DFT results

Calculations on Sn substituting for P in AlPO4 [Cmcm] (1 in 8) with DFT (r2SCAN) yield a lattice parameter along the a axis of 5.182 Å, a unit cell dimension b of 7.668 Å, a unit-cell parameter c of 5.984 Å, a ⟨d⟩ from the doped site to its 4 NNs of 1.902 Å and a volume change per atom of 2.569 %.
With DFT (PBEsol), we obtain for a (110) film of HgZnS2 (about 8 Å thick (on the ordered crystal's own axes)) a lattice parameter along the a axis of 6.830 Å, a unit cell dimension b of 6.830 Å, a ⟨dNN⟩ of 2.323 Å and a distance between the outermost atomic planes of 6.578 Å.
Calculations on hexagonal Sb2Te with r2SCAN+rVV10 yield a lattice parameter along the a axis of 4.313 Å and a unit-cell parameter c of 17.78 Å. As measured, Sb2Te (P-3m1) has a = 4.272, c = 17.633 Å.
Calculations on monoclinic Al2In3P5 [Cm] with DFT (r2SCAN) yield a lattice parameter along the a axis of 7.015 Å, a unit cell dimension b of 4.051 Å and a unit-cell parameter c of 16.74 Å.
Calculations on rhombohedral Ag2BaIn4Pd [R-3m] with DFT (r2SCAN) yield a lattice parameter along the a axis of 4.686 Å and a unit-cell parameter c of 31.09 Å.
Calculations on rhombohedral As3SbTe4Y8 [R-3m] with DFT (r2SCAN) yield a lattice parameter along the a axis of 8.500 Å and a unit-cell parameter c of 21.26 Å.
With hybrid DFT (HSE06), we obtain for monoclinic Cd5MgTe6 [Cm] a lattice parameter along the a axis of 8.018 Å, a unit cell dimension b of 13.89 Å, a unit-cell parameter c of 8.017 Å, a volumetric mass density of 5.335 g/cm^3, a ⟨dNN⟩ of 2.824 Å and a β angle of the conventional unit cell of 109.5 degrees.
Calculations on Mo-site Zn (Zn_{Mo}) in WC-type MoN [P-6m2] (3.7% Zn) with DFT (r2SCAN) yield a lattice parameter along the a axis of 2.861 Å, a unit-cell parameter c of 2.841 Å, a ⟨d⟩ from the doped site to its 6 NNs of 2.238 Å and a volume change per atom of -0.050 %.
Calculations on hexagonal Mo4O3Zr9 [P6_3/mmc] with DFT (r2SCAN) yield a lattice parameter along the a axis of 8.652 Å and a unit-cell parameter c of 8.495 Å.
Calculations on W substituting for In in β-InSe [P63/mmc] (1 in 16) with r2SCAN+D3(BJ) yield a lattice parameter along the a axis of 4.014 Å, a unit-cell parameter c of 16.92 Å, a ⟨d⟩ from the doped site to its 4 NNs of 2.504 Å and a volume change per atom of -1.006 %.
Calculations on Co substituting for Ca in orthorhombic CaTiO3 [Pnma] (1 in 8) with DFT (PBEsol) yield a lattice parameter along the a axis of 5.460 Å, a unit cell dimension b of 7.585 Å, a unit-cell parameter c of 5.319 Å, a ⟨d⟩ from the doped site to its 8 NNs of 2.368 Å and a volume change per atom of 0.002 %.
With DFT (r2SCAN), we obtain for tetragonal AgRuSc4 [P4/mmm] a lattice parameter along the a axis of 3.246 Å and a unit-cell parameter c of 11.87 Å.
With DFT (r2SCAN), we obtain for As-site Sb (Sb_{As}) (next to 1 As and 3 Pd) in rhombohedral As8IrPd3 [R-3] (1 in 16) a lattice parameter along the a axis of 8.545 Å, a unit-cell parameter c of 10.47 Å, a ⟨d⟩ from the doped site to its 4 NNs of 2.588 Å and a volume change per atom of 1.607 %.
Calculations on Nb-site Sn (Sn_{Nb}) in tetragonal NbRu3Ta2 [P4/mmm] (1 in 4) with DFT (r2SCAN) yield a lattice parameter along the a axis of 3.045 Å, a unit-cell parameter c of 10.27 Å, a ⟨d⟩ from the doped site to its 14 NNs of 2.961 Å and a volume change per atom of -0.458 %.
Calculations on Sn-site As (As_{Sn}) in 2H-S2Sn [P-3m1] (1 in 9) with r2SCAN+rVV10 yield a lattice parameter along the a axis of 3.641 Å, a unit-cell parameter c of 5.956 Å, a ⟨d⟩ from the doped site to its 6 NNs of 2.512 Å and a volume change per atom of -1.257 %.
With r2SCAN+rVV10, we obtain for Cu-site Cr (Cr_{Cu}) in orthorhombic CuO3Si [Pmma] (1 in 6) (remark: not the ground state) a lattice parameter along the a axis of 8.959 Å, a unit cell dimension b of 2.852 Å, a unit-cell parameter c of 4.462 Å, a ⟨d⟩ from the doped site to its 4 NNs of 1.919 Å and a volume change per atom of 0.812 %.
Calculations on Pb-site Sb (Sb_{Pb}) in tetragonal O5PbSr4 [I4] (1 in 4) with DFT (r2SCAN) yield a lattice parameter along the a axis of 8.169 Å, a unit-cell parameter c of 5.211 Å, a mean separation between the doped site and its nearest neighbour (NN) of 1.993 Å and a volume change per atom of 0.325 %.
Calculations on rhombohedral BiNaO6Sc2 [R3] with DFT (r2SCAN) yield a lattice parameter along the a axis of 5.482 Å and a unit-cell parameter c of 14.69 Å.
Calculations on Sn-site Bi (Bi_{Sn}) in rhombohedral C2SiSn [R3m] (1 in 7) with DFT (r2SCAN) yield a lattice parameter along the a axis of 3.316 Å, a unit-cell parameter c of 17.36 Å, a ⟨d⟩ from the doped site to its 3 NNs of 2.221 Å and a volume change per atom of 0.746 %.
Calculations on Sr2Pd4AuGa3 [P-4m2] with DFT (r2SCAN) yield a lattice parameter along the a axis of 4.383 Å and a unit-cell parameter c of 10.54 Å.
Calculations on orthorhombic AgK2Sb [Cmcm] with hybrid DFT (HSE06) yield a lattice parameter along the a axis of 10.55 Å, a unit cell dimension b of 8.370 Å, a unit-cell parameter c of 6.322 Å, a volumetric mass density of 3.663 g/cm^3, a ⟨dNN⟩ of 3.152 Å and an avg. distance from Ag to its 2 NNs of 2.707 Å.
Calculations on monoclinic Ag2Ba8PtRh [P2/m] with DFT (r2SCAN) yield a lattice parameter along the a axis of 7.659 Å, a unit cell dimension b of 9.429 Å and a unit-cell parameter c of 7.782 Å.
With DFT (r2SCAN), we obtain for monoclinic InPd2 [C2/m] a lattice parameter along the a axis of 8.665 Å, a unit cell dimension b of 4.131 Å, a unit-cell parameter c of 5.672 Å, a volumetric mass density of 11.00 g/cm^3, a ⟨dNN⟩ of 2.755 Å and a β angle of the conventional unit cell of 102.9 degrees.
With DFT (r2SCAN), we obtain for rhombohedral B2Ga3P5 [R3m] a lattice parameter along the a axis of 3.602 Å and a unit-cell parameter c of 44.68 Å.